| formula | symmetry | system | functional | remark | bulk modulus [GPa] | measured |
|---|---|---|---|---|---|---|
| BaAlO3 | Pm-3m | - | r²SCAN | - | 155 | - |
| Ga4As3N | Pm-3m | - | GGA-PBEsol | - | 93 | - |
| Fe3Co4Si | I4/mmm | - | GGA-PBEsol | - | 219 | - |
| zinc-blende mercury selenide | F-43m | - | r²SCAN | - | 50 | bulk modulus = 50 GPa (zincblende) |
| In5BiSe4 | Immm | - | GGA-PBEsol | - | 54 | - |
| NaBiTi2O6 | C2/m | - | GGA-PBEsol | - | 70 | - |
| sudburyite (palladium antimonide) | - | - | PET-MAD-S 1.6 (machine-learned potential) | - | 92 | - |
| FeNiSe4 | P21/c | - | PET-OMat-S (machine-learned potential) | - | 105 | - |
| HfMoSi2C4 | P3m1 | - | MACE-MPA-0 (machine-learned potential) | doubtful: it relaxed to a cell whose proportions differ from the given one's by over 8% | 179 | - |
| NaCdCl3 | R-3 | in the unit cell of NaCdBr3 | GGA-PBEsol | - | 10 | - |
| LiAg2VS3Se | Cm | - | PET-OMAD-S (machine-learned potential) | - | 19 | - |
| YLuC3N6 | R3 | - | MACE-MPA-0 (machine-learned potential) | - | 90 | - |
| Na2MgGeS4 | I-42m | - | GGA-PBEsol | - | 35 | - |
| CaRhBr6 | R-3 | - | SevenNet-l3i5 (machine-learned potential) | - | 22 | - |
| Co2Cu2Ni | P-1 | P-1 order with 61% unlike pairs | r²SCAN | - | 183 | - |
| NbAgCu4 | F-43m | - | LDA | - | 208 | - |
| Rh4Pt6Ni2CuAu3 | P1 | - | MACE-MPA-0 (machine-learned potential) | - | 205 | - |
| InGa2Al3N6 | P3m1 | - | GGA-PBEsol | - | 183 | - |
| cubic NO2 | Im-3 | - | rev-vdW-DF2 | - | 11 | NO2 (ionic nitrosonium nitrate): bulk modulus = 45 GPa (zero-pressure value from equation of state) |
| Gd3Pd3AlGa2 | Amm2 | - | PET-OMat-S (machine-learned potential) | - | 86 | - |
| AlB2-type chromium diboride | - | - | GGA-PBEsol | - | 261 | bulk modulus = 240.2 GPa (single crystal, 300 K, rectangular parallelepiped resonance) |
| Cu3NbSeTe3 | R3m | - | GGA-PBEsol | - | 38 | - |
| LuZrN2 | P4/mmm | - | r²SCAN | - | 227 | - |
| AuCu3-type UIn3 | - | - | r²SCAN | - | 69 | - |
| Ti2MnPt2CuGa2 | P-4m2 | - | GGA-PBEsol | - | 194 | - |
| LaPdP | P63/mmc | - | r²SCAN | - | 109 | - |
| CaAu4Bi4 | I4/m | - | PET-OMat-S (machine-learned potential) | - | 41 | - |
| Mg2Cd3S3Te2 | R3m | - | GGA-PBEsol | - | 48 | - |
| Hf3Ta2NbN6 | P3m1 | - | SevenNet-l3i5 (machine-learned potential) | - | 288 | - |
| MgCd2SSe2 | Imm2 | - | GGA-PBEsol | - | 53 | - |
| IrGa2Al6 | P-62m | - | r²SCAN | - | 92 | - |
| Ru3Rh3Al2 | Pmmm | - | MACE-MPA-0 (machine-learned potential) | - | 213 | - |